wurtzite boron monophosphide (P63mc), under biaxial strain of +1.5% in the (10-10) plane by r2SCAN => volume 12.0 Å³/atom; vs observed: unstrained BP (F-43m): volume = 11.77 Å³/atom (diffraction)
MoPt3 (Pmmn), under biaxial strain of -0.8% in the (100) plane by PBEsol => lowest optical phonon at the zone centre (negative if imaginary) 92.81 cm⁻¹
Zn2Cd3SSe4 (Imm2) by r2SCANh => computed smallest direct gap 1.915 eV
Pd3Cu (I4/mmm) by EAM (force field) => volume 14.1 Å³/atom
kesterite copper zinc tin selenide by HISS+SOC => computed band gap 1.09 eV; vs observed: band gap = 0.95 eV (tetragonal (kesterite or stannite), 300 K, spectroscopic ellipsometry)
K4CdBi2 (R-3m) by PET-OMat-S (machine-learned potential) => bulk modulus 10 GPa
W3MoC4 (P-6m2) by PET-OMat-S (machine-learned potential) => energy of formation -0.19 eV/atom
Sc3Ir2Ag (P4/mmm) by LDA => energy of formation -0.86 eV/atom